Calculated properties

| Formula | Space group | Case | Method | Calculated band gap [eV] | experiment |
|---|---|---|---|---|---|
| rhombohedral LiNbO3 | R3c | strained +6.75% in shear between [0001] and [11-20] | DD-r2SCANH | 5.61 | unstrained LiNbO3 (R3c): optical gap 3.85 eV (optical absorption) |